Computed values

molybdenum diarsenide (MoAs2) (No. 12), biaxial ε_∥ = -1.6%, (001) plane by r2SCAN+SOC => density of states within about 0.2 eV of the Fermi level 0.276 states/eV per atom
intermetallic Au2Al (No. 140), constrained to the Au2In lattice by hybrid DFT (HSE06) (remark: doubtful) => density of states within about 0.2 eV of the Fermi level 0.271 states/eV per atom
intermetallic MnFe2Al3 (No. 123), pressure: 8 GPa by PBEsol+SOC => density of states within about 0.2 eV of the Fermi level 0.942 states/eV per atom, largest spin moment on one atom 2.033 μB, largest orbital moment on one atom, in size 0.042 μB
intermetallic Nb3Co2Cu (No. 164) by PBEsol+SOC => density of states within about 0.2 eV of the Fermi level 0.865 states/eV per atom
intermetallic LiTiZnGa (No. 47) by AM05 => density of states within about 0.2 eV of the Fermi level 0.512 states/eV per atom, mean Fermi velocity 4.050 10⁵ m/s
intermetallic Sc2Co3Ga (No. 166), +0.5% axial strain in the [1-100] direction by DFT (r2SCAN) => density of states within about 0.2 eV of the Fermi level 1.127 states/eV per atom, energy relative to the unstrained cell 0.196 meV/atom, uniaxial stress, positive in tension 0.931 GPa
zirconium platinum germanide ZrPtGe2 (No. 129) by vdW-DF3-opt1 => density of states within about 0.2 eV of the Fermi level 0.502 states/eV per atom
tungsten zirconium silicide WZrSi2 (No. 11), constrained to the WTiSi2 lattice by r2SCAN+SOC => density of states within about 0.2 eV of the Fermi level 0.346 states/eV per atom
Ba3CoO6 (C2/m) by optB86b-vdW => density of states within about 0.2 eV of the Fermi level 0.712 states/eV per atom, spin polarisation near the Fermi level -97.58 %, largest spin moment on one atom 1.495 μB
zirconium titanium molybdenum silicide ZrTiMo2Si2 (No. 99) by revTPSS => density of states within about 0.2 eV of the Fermi level 0.649 states/eV per atom
Ga4PNSb2 (No. 38) by DFT (LDA) => density of states within about 0.2 eV of the Fermi level 0.309 states/eV per atom
ReNi5 (P-62m) by OFR2 => density of states within about 0.2 eV of the Fermi level 1.311 states/eV per atom
niobium(III) nitride (NbN) (No. 221), constrained to the NbO lattice by DFT (r2SCAN) => density of states within about 0.2 eV of the Fermi level 0.781 states/eV per atom
HfMoSi2C4 (P3m1) by TPSS => density of states within about 0.2 eV of the Fermi level 0.373 states/eV per atom
intermetallic Au3Zn2Al (No. 65) by DFT (PBEsol) => density of states within about 0.2 eV of the Fermi level 0.222 states/eV per atom
scandium boride Sc3B4 (No. 71) by SG4 => density of states within about 0.2 eV of the Fermi level 0.562 states/eV per atom
scandium zirconium tin nitride ScZrSnN (No. 187) by hybrid DFT (HSE06) => density of states within about 0.2 eV of the Fermi level 0.293 states/eV per atom
intermetallic TaCo2Al (No. 225), -1.5% axial strain in the [110] direction by DFT (r2SCAN) => density of states within about 0.2 eV of the Fermi level 0.206 states/eV per atom, mean Fermi velocity 4.920 10⁵ m/s, spin polarisation near the Fermi level 100 %, largest spin moment on one atom 1.164 μB, energy relative to the unstrained cell 2.892 meV/atom, uniaxial stress, positive in tension -4.776 GPa [measured: unstrained TaCo2Al (Fm-3m): ordered moment = 0.75 μB (for Co)]
intermetallic Au3CuAg2 (No. 12), -1.5% axial strain in the [010] direction by DFT (r2SCAN) => density of states within about 0.2 eV of the Fermi level 0.247 states/eV per atom, energy relative to the unstrained cell 0.124 meV/atom, uniaxial stress, positive in tension -0.163 GPa
intermetallic Nb3Ru (No. 223) by DFT (r2SCAN) => density of states within about 0.2 eV of the Fermi level 0.667 states/eV per atom, energy relative to the P4/mmm structure 3.78 meV/atom
intermetallic HfNbMo (No. 74) by r2SCAN+SOC => density of states within about 0.2 eV of the Fermi level 0.970 states/eV per atom
rock salt indium(II) telluride, under +3% shear between [001] and [110] by DFT (r2SCAN) => density of states within about 0.2 eV of the Fermi level 0.479 states/eV per atom, mean Fermi velocity 9.449 10⁵ m/s, energy relative to the unstrained cell 1.384 meV/atom, shear stress 0.475 GPa
CuAl2-type NiZr2 by HISS+SOC => density of states within about 0.2 eV of the Fermi level 0.533 states/eV per atom
Mg2SiSn (No. 139) by hybrid DFT (HSE06) => density of states within about 0.2 eV of the Fermi level 0.300 states/eV per atom, mean Fermi velocity 12.56 10⁵ m/s, elastic constant C11 62.39 GPa, elastic constant C12 62.59 GPa, elastic constant C13 39.10 GPa, elastic constant C33 111.0 GPa
intermetallic Sc3Pd2Ga (No. 123) by vdW-DF3-opt1 (remark: doubtful: the average over energy may be far from the value at the Fermi level itself, and can even change the other way) => density of states within about 0.2 eV of the Fermi level 0.648 states/eV per atom
calcium gold manganese silicide CaAuMnSi2 (No. 119) by DFT (PBEsol) => density of states within about 0.2 eV of the Fermi level 0.603 states/eV per atom, spin polarisation near the Fermi level -13.29 %, shear modulus (Hill average) 51.74 GPa, Young's modulus (Hill average) 131.4 GPa, elastic constant C11 163.7 GPa, elastic constant C12 40.68 GPa
intermetallic TiNb2Mo3 (No. 35), biaxial ε_∥ = +3.6%, (100) plane by LDA (VWN) => density of states within about 0.2 eV of the Fermi level 1.086 states/eV per atom
Nb4AsP3 (C2), -0.75% biaxial strain in the (001) plane by mBEEF => density of states within about 0.2 eV of the Fermi level 0.105 states/eV per atom
magnesium iridium copper germanide Mg4IrCuGe2 (No. 187) by optB88-vdW => density of states within about 0.2 eV of the Fermi level 0.290 states/eV per atom
Au (R-3m) by DFT (r2SCAN) => density of states within about 0.2 eV of the Fermi level 0.278 states/eV per atom, mean Fermi velocity 13.67 10⁵ m/s, Drude plasma energy (mean over directions) 8.995 eV, Drude plasma energy (in the basal plane) 9.059 eV, Drude plasma energy (along c) 8.865 eV, resistivity times mean free path, ρλ (mean over directions) 8.564 10⁻¹⁶ Ω m² [measured: Au (Fm-3m): plasma energy = 9 eV, plasma energy = 8.9 eV (Drude fit with constant interband permittivity)]
yttrium tungsten oxide YWO4 (No. 65) by BEEF-vdW => density of states within about 0.2 eV of the Fermi level 0.458 states/eV per atom
iron tetranitride (FeN4) (No. 2), biaxial ε_∥ = -2%, (001) plane by DFT (LDA) => density of states within about 0.2 eV of the Fermi level 0.349 states/eV per atom, spin polarisation near the Fermi level -39.42 %, largest spin moment on one atom 0.146 μB